Simulation summary

InGeO3 in P-31m
functional: ensemble Monte Carlo (on r2SCAN's valleys corrected by HSE06)
electron ⟨v⟩ over the first 50 nm travelled at F = 100 kV/cm: 1.60 10⁷ cm/s
electron v$_d$ (100 kV/cm): 1.70 10⁷ cm/s

Ga2 La4 Sn5 in C2/m, spin-orbit: if heavy
functional: derived from Eliashberg theory (on r2SCAN's linear response, with PBEsol's spin-orbit correction)
depairing current density J$_d$ of the defect-free crystal: 5.75 MA/cm²

BeCr2O4 in Pnma, (011) surface
functional: r2SCAN+U
remark: may be polar
γ$_{surf}$: 2.06 J/m²

Ba1 S3 in P-42$_1$m
functional: DFT-HSE06
theoretical smallest direct band-gap energy E$_g$,dir: 2.48 eV
theoretical band gap including spin-orbit coupling: 2.45 eV
experimental value: Ba1 S3 (P-421m): optical gap 2.6 eV (give or take 0.1, at room temperature, from a Tauc plot of transmittance, on a polycrystalline film), band gap 2.51 eV (nanostructure, diffuse reflectance)

T′-La$_2$PdO$_4$ in I4/mmm
functional: Meep, on r2SCAN
dense L/S contrast of the mask: 100 %
reticle-induced offset in best focus between two pitches: 11.8 nm

As1 Ba3 P2 in P-62m, (21-32) surface plane
functional: r2SCAN+rVV10
remark: may be polar
γ$_{surf}$: 0.75 J/m²

Cu1 In1 S5 Zn3 in C222$_1$
functional: DD-r2SCANH with spin-orbit coupling
DD-r2SCANH minimum direct gap minus fundamental gap: 0.00 eV

Se2 Te1 Zn3 in Cc
functional: phonons at Γ and the response to a field (r2SCAN+rVV10)
static dielectric constant ε$_s$ (AMSET input): 9.8
effective polar optical phonon energy: 29 meV

Ag3 Hf1 in P4/nmm
functional: r2SCAN+D4
modulus of rigidity (G): 33 GPa
modulus of elasticity: 91 GPa

As1 Au3 Sr2 in Imm2
functional: r2SCAN, harmonic
lowest zone-centre optical mode frequency calculated with r2SCAN (negative if imaginary): 32 cm^-1
highest q = 0 phonon frequency from the analytic part of the r2SCAN dynamical matrix: 177 cm^-1
lowest cell-doubling phonon frequency (r2SCAN, negative if imaginary): 34 cm^-1
softest unstable phonon frequency calculated with the r2SCAN functional (negative, or 0 if there is none): 0 cm^-1
upper limit of the r2SCAN phonon spectrum: 188 cm^-1
mode-averaged phonon frequency ω$_{avg}$ from the r2SCAN meta-GGA: 93 cm^-1

B2 Ba1 Hf1 O6 in R-3c
functional: DFT-HSE06
theoretical smallest direct band-gap energy E$_g$,dir: 6.59 eV
theoretical band gap including spin-orbit coupling: 6.59 eV

Au3 Bi1 Sr2 in Pmmn, (121) surface plane
functional: DFT-r2SCAN
γ$_{surf}$: 0.56 J/m²

Na4 O4 Sn1 in P-1
functional: DFT-HSE06
theoretical smallest direct band-gap energy E$_g$,dir: 3.79 eV

RhIrB in Pnma, (210) surface
functional: DFT-r2SCAN
WF: 5.38 eV

Cu2 Ga1 In1 S3 Te1 in P1
functional: AMSET without the carriers' screening of phonons (r2SCAN's bands fitted to HSE06's, with spin-orbit coupling)
relative contribution of polar optical phonons to hole scattering in the pure crystal at 600 K: 95 %
AMSET p-type PF_best/PF_worst at 600 K and the optimal doping for the best axis: 1.2
maximum p-type power factor along the best axis at 600 K from AMSET: 22.9 μW/(cm K²)
p-type conductivity at p = 10¹⁹ cm⁻³ and 600 K (AMSET): 27 S/cm
hole mobility at p = 10¹⁹ cm⁻³ and 600 K (AMSET): 17 cm2/V·s

CaGe2O5 in P-1
functional: evGW0 from r2SCAN
evGW0 direct band gap: 5.83 eV